Simulation summary

Compound; Space group; Case; Functional; Volume [Å³/atom]; measured
SrPbI4; P2/c; -; r2SCAN+rVV10; 42; -
PbV2O6; C2/m; -; r²SCAN; 15; -
K2TeO3; R3; -; r2SCAN+rVV10; 20; K2TeO3 (P-3): volume 20.11 Å³/atom (diffraction)
NbFe2Ir5; I4/mmm; -; r²SCAN; 14; -
Ca2SnGe2; P4/mbm; -; r²SCAN; 25; -
LiScTe2; P-3m1; -; r2SCAN+rVV10; 26; -
Ti4Tc; Cmcm; -; r²SCAN; 16; -
C49 HfSi2; Cmcm; -; r²SCAN; 16; volume 16.23 Å³/atom (diffraction)
TaVOs; P-3m1; -; r²SCAN; 15; -
Ca2AuIn; P4/mmm; -; PBE; 27; -
Ti3AlH; Pm-3m; -; r²SCAN; 13; -
LiZnP; P63mc; -; r²SCAN; 15; LiZnP (F-43m): volume 16.08 Å³/atom (diffraction)
Pd2AsTe3Se3; R3; -; LDA; 22; -
MgHgPO4; P-1; -; r2SCAN+rVV10; 13; -
TlPbAcCl6; Imm2; -; r2SCAN+rVV10; 30; -
MgCdIn; Imm2; -; r²SCAN; 23; -
TiWTc2; F-43m; -; r²SCAN; 15; -
LiAg2; I4/mmm; -; r²SCAN; 16; -
Cu2ZnSiSe4; Pmm2; -; r2SCAN+rVV10; 21; -
LiTcSn4; I4/mcm; -; r2SCAN+rVV10; 21; -
SbOF; P21; -; r2SCAN+rVV10; 16; SbOF (Pnma): volume 16.62 Å³/atom (diffraction)
LaTh2B2C3; Pm; no spin; r2SCAN+rVV10; 17; -
CdSb2Br2; P-3m1; -; r2SCAN+D4; 33; -
LiB2N2I; Imm2; -; rev-vdW-DF2; 18; -